DFT results

| Formula | Symmetry | Case | lab value | Theory | Result |
|---|---|---|---|---|---|
| CsTaW₆SbO₂₆N | P1, triclinic | - | - | r2SCAN+U | modulus of rigidity 66 GPa; tensile modulus 166 GPa |
| thallium(I) arsenate (Tl₃AsO₄) | P6₃, hexagonal | temperature: 300 | - | Boltzmann equation in r2SCAN | average κL at 300 K (BTE, r2SCAN) 0.62 W/(m·K); minimum over directions of the lattice thermal conductivity κl at 300 K from r2SCAN Boltzmann transport 0.45 W/(m·K); κL,max/κL,min at 300 K (r2SCAN, BTE) 2.17; average frequency-normalised phonon broadening at 300 K at the r2SCAN level 5.2 %; wave-like tunneling fraction of the lattice thermal conductivity at 300 K calculated with r2SCAN 28 % |
| Ag3Au3Ge4Si6P12 | R3m | - | - | HSE06 | calculated bandgap energy 0.78 eV |
| WDy₂O₆ | C2/c, monoclinic | (001) surface plane | - | r2SCAN | E_surf 1.18 J/m^2 |
| ScSiTe₃ | R3̄, rhombohedral | - | - | Meep, on r2SCAN with the gap of HSE06 | extinction ratio of the wire grid at 365 nm 18.4 dB; wire-grid transmission for the passed polarisation at 365 nm 72 % |
| zirconium monoxide (ZrO) | Pm3̄m, cubic | - | ZrO (Fm-3m): volume = 12.33 Å³/atom (diffraction) | r2SCAN | volume 14.2 Å³/atom |
| Hf₈AgNdCa₂Ba₄O₂₄ | Pmm2, orthorhombic | - | - | r2SCAN | modulus of rigidity 95 GPa; tensile modulus 240 GPa |
| strontium pyroniobate (Sr₂Nb₂O₇) | Ima2, orthorhombic | - | Sr2Nb2O7 (Cmc21): density = 5.1 g/cm³ (X-ray density) | r2SCAN | theoretical density 5.14 g/cc; decomposition energy ΔEd (compound minus competing phases) 35 meV atom⁻¹; cohesive energy (E_coh) 6.47 eV atom⁻¹ |
| PdRh₃La₂Ge₄ | P4̄m2, tetragonal | - | - | anisotropic Eliashberg theory in r2SCAN | r2SCAN superconducting critical temperature from the anisotropic Eliashberg equations 7.1 K |
| BaKAs | F4̄3m, cubic | - | - | HSE06 | calculated Eg^dir 1.95 eV |
| NbCrMnO₆ | P4₂nm, tetragonal | - | - | r2SCAN+U | largest atomic magnetic moment 2.63 μB; net magnetization 0.00 T; energy of the lowest non-ferromagnetic order relative to the ferromagnetic state -4 meV per magnetic atom |
| Bi₄Sn₄MgY₄Li₃ | P4̄m2, tetragonal | - | - | r2SCAN+rVV10 | E_form -0.69 eV atom⁻¹ |
| Zr3ON | R-3 | - | - | anisotropic Eliashberg theory in r2SCAN | superconducting transition temperature from anisotropic Eliashberg theory in r2SCAN, including any correction for spin-orbit coupling 5.7 K |
| Al₆Be₆C₃Se₅S₄ | P1, triclinic | - | - | r2SCAN | r2SCAN-BTE phonon thermal conductivity at 300 K, maximised over all directions 23.21 W/(m·K); lattice thermal conductivity enhancement on isotopic purification at 300 K (r2SCAN) 9.7 % |
| Ga3BN2 | P21/c | - | - | HSE06 | theoretical density 4.53 g/cc; decomposition energy ΔEd (compound minus competing phases) 539 meV atom⁻¹ |
| Sn₃InAs | Pmn2₁, orthorhombic | - | - | r2SCAN+rVV10 | volume 32.2 Å³/atom |